{"formula": "ceria (CeO2)", "sg": "Fm-3m", "case": "+3% uniaxial strain along [111]", "xc": "GGA-PBE", "remark": "without LO-TO splitting", "highest-frequency Γ mode without LO–TO splitting [cm-1]": 413, "experiment": "unstrained CeO2 (fluorite, Fm-3m): highest zone-centre phonon = 465 cm⁻¹"}
{"formula": "W3Ta", "sg": "Ama2", "case": "+0.75% uniaxial strain along [001]", "xc": "GGA-PBE", "maximum distance from W to its first-shell neighbors [Å]": 3.194, "mean lateral strain ε_lat [%]": -0.267}
{"formula": "VMoS3Te", "case": "nanosheet, +2.4% biaxial strain in its plane", "xc": "r²SCAN", "net spin moment [Bohr magnetons per atom]": 0.10}
{"formula": "GeC5", "sg": "P3m1", "case": "+1.2% biaxial strain in the (0001) plane", "xc": "r²SCAN", "hole conductivity effective mass (directional harmonic mean) [m₀]": 0.420, "strain energy [meV atom⁻¹]": 4.650, "average in-plane stress (σxx + σyy)/2 (tensile > 0) [GPa]": 8.156}
{"formula": "Sn2Ir", "sg": "Fm-3m", "xc": "GGA-PBE", "mean atomic volume [Å³ per atom]": 22.4, "experiment": "volume = 21.22 Å³/atom (diffraction)"}
{"formula": "WC", "sg": "P6_3mc", "case": "+2% biaxial strain in the (0001) plane", "xc": "r²SCAN", "DOS near EF (about ±0.2 eV) [states/eV per atom]": 0.418, "strain energy [meV atom⁻¹]": 4.998, "average in-plane stress (σxx + σyy)/2 (tensile > 0) [GPa]": 3.123}
{"formula": "Li4Fe3CoO8", "sg": "R-3m", "case": "+1% uniaxial strain along [0001]", "xc": "r²SCAN", "net spin moment [Bohr magnetons per atom]": 0.94}
{"formula": "VTa4N5", "sg": "P-6m2", "case": "-0.8% biaxial strain in the (0001) plane", "xc": "SCAN", "DOS near EF (about ±0.2 eV) [states/eV per atom]": 0.047, "strain energy [meV atom⁻¹]": 3.729, "average in-plane stress (σxx + σyy)/2 (tensile > 0) [GPa]": -6.799}